compound & space group & system & functional & remark & result & measured \\
\hline
HP1-SiS$_2$ & - & +2.4% shear strain between [010] and [100] & TASK & - & electron effective mass 0.75 electron masses & - \\
ordered WSe$_{1.25}$Te$_{0.75}$ & P3m1 & +1% biaxial strain in the (0001) plane & r2SCAN+D3(BJ) & - & lattice constant a 3.418 Å; lattice constant c 26.82 Å; density 9.257 g/cm³; mean distance to the nearest neighbour 2.590 Å; shortest distance from W to its first shell of neighbours 2.546 Å; longest distance from W to its first shell of neighbours 2.710 Å & - \\
wurtzite CdTe & P6$_3$mc & +1.5% shear strain between [0001] and [11-20] & DFT-r2SCAN & - & electron effective mass 0.09 electron masses & unstrained CdTe (F-43m): electron mass 0.096 m_e \\
Al1 Cu2 Pt1 & P4/mmm & - & DFT-r2SCAN & - & density of states within about 0.2 eV of the Fermi level 0.378 states/eV per atom; mean Fermi velocity 6.835 10⁵ m/s; shear modulus (Hill average) 63.18 GPa; Young's modulus (Hill average) 169.9 GPa; elastic constant C11 236.4 GPa; elastic constant C12 183.1 GPa & - \\
Ga1 Lu1 O3 & Imma & - & HSE03 & - & theoretical band gap 5.1 eV & - \\
In1 Ir7 & Fm-3m & - & BLYP & - & bulk modulus 257 GPa & - \\
Al1 Ca2 Pt2 & Immm & - & WC & - & density of states within about 0.2 eV of the Fermi level 0.415 states/eV per atom & - \\
Ag1 In9 Ni5 & P31m & +1% biaxial strain in the (0001) plane & DFT-r2SCAN & - & lattice constant a 7.746 Å; lattice constant c 5.354 Å; density 8.563 g/cm³; mean distance to the nearest neighbour 2.647 Å; shortest distance from In to its first shell of neighbours 2.630 Å; longest distance from In to its first shell of neighbours 3.345 Å & - \\
AsOF & Cc & - & HSE06+BSE & - & binding energy of the lowest direct exciton 1.231 eV; energy of the lowest bright exciton 4.418 eV; refractive index at 589 nm with excitons 1.901 & - \\
ordered CuGa$_{0.5}$Al$_{0.5}$O$_2$ & P-3m1 & - & optB88-vdW & - & volume 11 Å³ per atom & - \\
epsilon-Ti2N & P42/mnm & +1.2% biaxial strain in the (110) plane & SevenNet-l3i5 (machine-learned potential) & - & energy relative to the unstrained cell 4.439 meV/atom; mean in-plane stress, positive in tension 4.637 GPa & - \\
Cu7Fe & Fm-3m & - & MACE-MPA-0 (machine-learned potential) & not the ground state; without LO-TO splitting & highest zone-center phonon 240 cm⁻¹ & - \\